Simulation summary

Li2ScTa (space group Pmm2), +0.75% uniaxial strain along [100] / DFT (r2SCAN) (remark: doubtful: the average over energy may be far from the value at the Fermi level itself, and can even change the other way) / N(E) within ~0.2 eV of EF: 0.690 states/eV per atom
Mo3Nb2VS12, sheet / MS2 / N(E) within ~0.2 eV of EF: 0.431 states/eV per atom
tetragonal Cr1 N2 Zr1 (space group No. 123) / DFT (PBEsol) / N(E) within ~0.2 eV of EF: 0.350 states/eV per atom / mean Fermi speed: 5.841 10⁵ m/s / DOS spin polarization near EF: 15.49 % / maximum atom-resolved spin moment: 2.540 Bohr magnetons
AlB3P4 (space group Imm2) / PBE+D3(BJ) (remark: doubtful) / N(E) within ~0.2 eV of EF: 0.047 states/eV per atom
cubic Au1 Be1 (space group No. 221) / DFT (PBEsol) / N(E) within ~0.2 eV of EF: 0.235 states/eV per atom / mean Fermi speed: 12.79 10⁵ m/s
trigonal O1 Pt1 Te1 (space group No. 156) / DFT (PBEsol) (remark: doubtful) / N(E) within ~0.2 eV of EF: 0.117 states/eV per atom
α-Sn (space group Fd-3m), -1% biaxial strain in the (001) plane / DFT (PBE) / N(E) within ~0.2 eV of EF: 0.083 states/eV per atom / energy difference ΔE with respect to the unstrained lattice: 1.330 meV/atom / average in-plane stress (tensile positive): -0.555 GPa
Bi (space group Im-3m) / LAK / N(E) within ~0.2 eV of EF: 0.610 states/eV per atom / mean Fermi speed: 14.25 10⁵ m/s
hexagonal As1 Co3 Mn3 P2 (space group No. 174) / WC / N(E) within ~0.2 eV of EF: 0.532 states/eV per atom / DOS spin polarization near EF: -59.28 % / maximum atom-resolved spin moment: 2.699 Bohr magnetons
tetragonal Cu3 Pd2 (space group No. 123) / WC (remark: doubtful) / N(E) within ~0.2 eV of EF: 0.401 states/eV per atom
tetragonal Fe1 Ni1 Pt2 (space group No. 123), +2% biaxial strain in the (110) plane / DFT (r2SCAN) / N(E) within ~0.2 eV of EF: 0.571 states/eV per atom / DOS spin polarization near EF: -48.58 % / maximum atom-resolved spin moment: 3.479 Bohr magnetons
monoclinic Mo1 Nb2 W2 (space group No. 8), +3% biaxial strain in the (001) plane, other dimensions held / DFT (LDA) / N(E) within ~0.2 eV of EF: 0.549 states/eV per atom
NiAs-type molybdenum mononitride, +1.5% uniaxial strain along [0001] / DFT (PBEsol) / N(E) within ~0.2 eV of EF: 0.489 states/eV per atom / mean Fermi speed: 6.900 10⁵ m/s / uniaxial normal stress (compression negative): 10.35 GPa
hexagonal Bi1 S4 V1 (space group No. 187) / DFT (LDA) / N(E) within ~0.2 eV of EF: 0.836 states/eV per atom / maximum atom-resolved spin moment: 0.000 Bohr magnetons
orthorhombic Ag3 Li1 (space group No. 65) / RPBE+SOC / N(E) within ~0.2 eV of EF: 0.303 states/eV per atom / mean Fermi speed: 10.68 10⁵ m/s
HfTa3 (space group Cmmm), -3% uniaxial strain along [001] / WC / N(E) within ~0.2 eV of EF: 1.480 states/eV per atom
monoclinic Ni3 Pt1 Si4 (space group No. 6), +1.5% biaxial strain in the (001) plane / DFT (r2SCAN) / N(E) within ~0.2 eV of EF: 0.249 states/eV per atom / energy difference ΔE with respect to the unstrained lattice: 5.330 meV/atom / average in-plane stress (tensile positive): 4.498 GPa
Pb5SiC2 (space group P3m1), +1.5% biaxial strain in the (0001) plane / DFT (PBEsol) / N(E) within ~0.2 eV of EF: 0.458 states/eV per atom / energy difference ΔE with respect to the unstrained lattice: 4.501 meV/atom / average in-plane stress (tensile positive): 2.212 GPa
Ni3AgCu2Bi2 (space group Pmm2), -2.4% uniaxial strain along [010] / DFT (LDA) / N(E) within ~0.2 eV of EF: 0.660 states/eV per atom
Au (space group I4/mmm) / DFT (PBEsol) / N(E) within ~0.2 eV of EF: 0.286 states/eV per atom / mean Fermi speed: 13.68 10⁵ m/s / single-crystal elastic constant C11: 156.6 GPa / single-crystal elastic constant C12: 164.0 GPa / single-crystal elastic constant C13: 161.7 GPa / single-crystal elastic constant C33: 234.9 GPa
orthorhombic hafnium monosilicide (space group No. 65) / DFT (PBE) / N(E) within ~0.2 eV of EF: 0.488 states/eV per atom
trigonal Sb2 Sr1 Zn2 (space group No. 164), at 2 GPa / DFT (PBEsol) / N(E) within ~0.2 eV of EF: 0.041 states/eV per atom
TiNbMo2 (space group Imm2), -1.6% uniaxial strain along [100] / DFT (PBEsol) / N(E) within ~0.2 eV of EF: 0.821 states/eV per atom / mean Fermi speed: 4.562 10⁵ m/s / energy difference ΔE with respect to the unstrained lattice: 3.397 meV/atom / uniaxial normal stress (compression negative): -4.218 GPa
cubic Au3 Ni1 (space group No. 221), on the lattice of Pt3Ni / DFT (PBE) (remark: doubtful) / N(E) within ~0.2 eV of EF: 0.517 states/eV per atom
orthorhombic Hf1 N4 Ti1 Zr2 (space group No. 25) / DFT (r2SCAN) / N(E) within ~0.2 eV of EF: 0.354 states/eV per atom
hcp hafnium (space group No. 194) / DFT (LDA) / N(E) within ~0.2 eV of EF: 0.805 states/eV per atom
rock-salt lanthanum monotelluride (space group No. 225) / rSCAN / N(E) within ~0.2 eV of EF: 0.641 states/eV per atom / mean Fermi speed: 6.951 10⁵ m/s
Ti2W2C3N (space group Fmm2) / DFT (PBE) / N(E) within ~0.2 eV of EF: 0.742 states/eV per atom / DOS spin polarization near EF: 6.13 % / maximum atom-resolved spin moment: 0.135 Bohr magnetons
rhombohedral Bi1 Br1 Mg2 (space group No. 166) / DFT (PBE) / N(E) within ~0.2 eV of EF: 0.142 states/eV per atom
tetragonal Ge2 La1 Pd2 (space group No. 139), +3% uniaxial strain along [100], other dimensions held / DFT (r2SCAN) / N(E) within ~0.2 eV of EF: 0.520 states/eV per atom / energy difference ΔE with respect to the unstrained lattice: 8.562 meV/atom / uniaxial normal stress (compression negative): 4.784 GPa
hexagonal C2 Nb1 Ta1 (space group No. 187), -0.8% biaxial strain in the (0001) plane / revPBE / N(E) within ~0.2 eV of EF: 0.430 states/eV per atom / mean Fermi speed: 6.116 10⁵ m/s / energy difference ΔE with respect to the unstrained lattice: 3.055 meV/atom / average in-plane stress (tensile positive): -4.512 GPa
trigonal Al2 Si2 Sr1 (space group No. 164), at 1.5 GPa / DFT (r2SCAN) / N(E) within ~0.2 eV of EF: 0.092 states/eV per atom / melting temperature: 1300 K; vs experimental value: Al2 Si2 Sr1 (P-3m1) at ambient pressure: melting point 1293 K (thermal analysis)